Computed values

According to DFT-PBEsol, hexagonal Nb2AlN3 [P-6m2] has a calculated E_g of 0.00 eV.

At the PBE0@PBE level, wolframite-type MgWO4 [P2/c] (+0.8% biaxial strain in the (100) plane) shows a calculated E_g of 5.82 eV. Experiment gives unstrained MgWO4 (wolframite, P2/c) a band gap of 4.06 eV (direct, optical absorption).

At the DFT (LDA) level, tetragonal PtNiSi2 [P4mm] (+2% [100] uniaxial strain) shows a calculated E_g of 0.00 eV.

At the HSEsol level, orthorhombic SrMnCO2 [Pmmm] shows a calculated E_g of 0.00 eV.

According to DFT-HSE06, cubic K2CuLaCl6 [Fm-3m] (under 2 GPa pressure) has a calculated E_g of 3.86 eV.

According to DFT-r2SCAN, trigonal GaIn2AsSb2 [P3m1] has a calculated E_g of 0.00 eV.

According to HSE06@PBE, a two-dimensional crystal of anhydrous magnesium chloride (MgCl2) has a calculated E_g of 7.49 eV.

At the PW91 level, monoclinic NiAgSe2S2 [P2/m] shows a calculated E_g of 0.00 eV.

According to TPSS, tetragonal La2Mn2O3Se2 [I4/mmm] (spin-polarized, FM) has a calculated E_g of 0.00 eV. As measured, La2Mn2O3Se2 (I4/mmm) has an optical gap of 1.56 eV (single crystal, dark exciton).

At the HSE06@PBE level, PbSb2O6-type strontium metaantimonate [P-31m] (+3% (0001) biaxial strain) shows a calculated E_g of 3.79 eV. As measured, unstrained SrSb2O6 (P-31m) has a band gap of 5.0 eV (powder, optical).

According to DFT-PBE, tetragonal Li2PbTa2O7 [I4/mmm] has a calculated E_g of 2.27 eV.

At the PBE+D3 level, Na2MgSn [P63/mmc] shows a calculated E_g of 0.00 eV.

At the PBE0 level, zinc-blende gallium monophosphide shows a calculated E_g of 2.98 eV. When it is measured, the band gap is 2.27 eV.

According to DFT (LDA), RuCoPt2Si8 [P4mm] has a calculated E_g of 0.00 eV.

At the HSE06@PBE level, cubic barium zirconium oxide (initial space group: Pm-3m) shows a calculated E_g of 5.06 eV. Measurements on it find a band gap of 5.3 eV (cubic perovskite).

At the HSE06@PBE level, rhombohedral NaInF4 [R-3m] shows a calculated E_g of 6.37 eV.

According to DFT-PBE, tetragonal Pt5HgP [P4/mmm] (+1.2% (001) biaxial strain) has a calculated E_g of 0.00 eV.

According to rev-vdW-DF2, monoclinic NbSnSe2Te2 [P2/m] (-1.5% (001) biaxial strain) has a calculated E_g of 0.00 eV.

At the HSE06@PBE level, W3MoO12 [Pmm2] shows a calculated E_g of 1.97 eV.

At the DFT-HSE06 level, trigonal Pb3S2Se [P-3m1] shows a calculated E_g of 0.48 eV.

At the HSE06@PBE level, cubic zinc aluminate (ZnAl2O4) [Fd-3m] (lattice fixed to that of ZnGa2O4) shows a calculated E_g of 4.79 eV.

According to DFT-PBE, Pb5S4Se [I4/mmm] has a calculated E_g of 0.44 eV.

At the WC level, orthorhombic NiCo3Si8 [Cmmm] (+1.6% (010) biaxial strain) shows a calculated E_g of 0.00 eV.

At the PBE0@PBE level, beta-trisilicon tetranitride (+1% [11-20] uniaxial strain) shows a calculated E_g of 6.46 eV. Measurements on unstrained Si3N4 (amorphous) find a band gap of 5.0 eV (approximate value).